DFT results

We ran PBEsol on zinc-blende SiGe in F-43m and found that its volume is 21.4 Å³/atom.
Experimentally, Ge (Fd-3m) has a volume of 22.64 Å³/atom (298 K, diffraction). We ran rSCAN on 4H-Ge and found that its volume is 22.8 Å³/atom.
When ordered Sn₁.₅Ge₀.₅SiN₄ in Pm is calculated with PBE, the volume is 14.0 Å³/atom.
We ran r²SCAN on LaYTaNbO₈ in C2 and found that its volume is 13.1 Å³/atom.